DFT results

Calculations on Cd4CaBa (space group P6/mmm) with r²SCAN yield a mean atomic volume of 29.9 Å3/atom.

Calculations on MnFeAl (space group P4/nmm) with r²SCAN+rVV10 yield a mean atomic volume of 13.2 Å3/atom.

With r²SCAN, we obtain for HfIr2Si (space group Cmcm) a mean atomic volume of 15.3 Å3/atom.

With r²SCAN+rVV10, we obtain for In4NiLa (space group Cmcm) a mean atomic volume of 22.6 Å3/atom. In the lab, it shows a volume of 22.78 Å³/atom (diffraction).

Calculations on α-Bi2O5Se (space group Aem2) with HSE06 yield a mean atomic volume of 16.5 Å3/atom. In the lab, it shows a volume of 15.91 Å³/atom (293 K, diffraction).

With r²SCAN, we obtain for ZrSr6O8 (space group Fm-3m) a mean atomic volume of 17.4 Å3/atom.

Calculations on LiSiBO4 (space group I-4) with r²SCAN+rVV10 yield a mean atomic volume of 9.3 Å3/atom. Experiment gives LiSiBO4 (I-4) a volume of 9.29 Å³/atom (diffraction).

With r²SCAN, we obtain for LaIn5 (space group P4/mmm) a mean atomic volume of 26.9 Å3/atom.

Calculations on Au3K3Sb2 (space group R-3m) with r²SCAN yield a mean atomic volume of 30.6 Å3/atom. As measured, it has a volume of 29.83 Å³/atom (diffraction).

With r²SCAN, we obtain for Mg5VO6 (space group C2/m) a mean atomic volume of 9.4 Å3/atom.

With r²SCAN, we obtain for Au a mean atomic volume of 17.5 Å3/atom. As measured, it has a volume of 16.88 Å³/atom (293 K, diffraction).

With r²SCAN, we obtain for In3AsP2 (space group Imm2) a mean atomic volume of 26.6 Å3/atom.

With r²SCANh, we obtain for BiAlCdTe (space group Pmn2_1) a mean atomic volume of 33.3 Å3/atom.

With r²SCAN+rVV10, we obtain for SnBaK2Te4 (space group I-42m) a mean atomic volume of 36.8 Å3/atom.

Calculations on Zn3Nb3N (space group Fd-3m) with r²SCAN yield a mean atomic volume of 14.0 Å3/atom.

With r²SCAN+D4, we obtain for Cd4O3(OH)2 (space group P-3m1) a mean atomic volume of 11.4 Å3/atom.

Calculations on Mn2Tm (space group P6_3/mmc) with r²SCAN yield a mean atomic volume of 19.2 Å3/atom.

With r²SCAN, we obtain for Zr5N4 (space group I4/m) a mean atomic volume of 13.5 Å3/atom.

Calculations on antimonselite (Sb2Se3) with r²SCAN+rVV10 yield a mean atomic volume of 27.8 Å3/atom. Experimentally, Sb2Se3 (Pnma) has a volume of 27.09 Å³/atom (diffraction).

Calculations on Cd2SiO4 (space group Pnma) with HSE06 yield a mean atomic volume of 15.7 Å3/atom.

Calculations on HfMnSr2O6 (space group I4/m) with r²SCAN+U yield a mean atomic volume of 12.3 Å3/atom.

Calculations on SrSnO2 (space group Pmmn) with r²SCAN+rVV10 yield a mean atomic volume of 20.5 Å3/atom.

With HSE06, we obtain for GaYN2 (space group Pmc2_1) a mean atomic volume of 14.4 Å3/atom.

With r²SCAN+rVV10, we obtain for Bi2GaBa (space group I4/mmm) a mean atomic volume of 32.7 Å3/atom.

With r²SCAN+rVV10, we obtain for Ta8Os (space group R-3) a mean atomic volume of 17.3 Å3/atom.

With r²SCAN+rVV10, we obtain for Nb3Mo3AlSn (space group Pmm2) a mean atomic volume of 16.8 Å3/atom.

Calculations on GaSc3O6 (space group R-3) (nonmagnetic calculation) with r²SCAN yield a mean atomic volume of 11.4 Å3/atom.

With r²SCAN, we obtain for Pd2Te (space group Cmc2_1) a mean atomic volume of 18.6 Å3/atom.

Calculations on Sn2RbSb2 (space group R-3m) with r²SCAN+rVV10 yield a mean atomic volume of 34.4 Å3/atom.

Calculations on AlAgTe2 (space group I-42d) with B3LYP yield a mean atomic volume of 32.4 Å3/atom. Measurements on it find a volume of 29.31 Å³/atom (diffraction).

Calculations on MoTeSe (space group P-3m1) with r²SCAN+rVV10 yield a mean atomic volume of 23.1 Å3/atom.

Calculations on Y2Tc3Os (space group P63/mmc) with r²SCAN yield a mean atomic volume of 18.1 Å3/atom.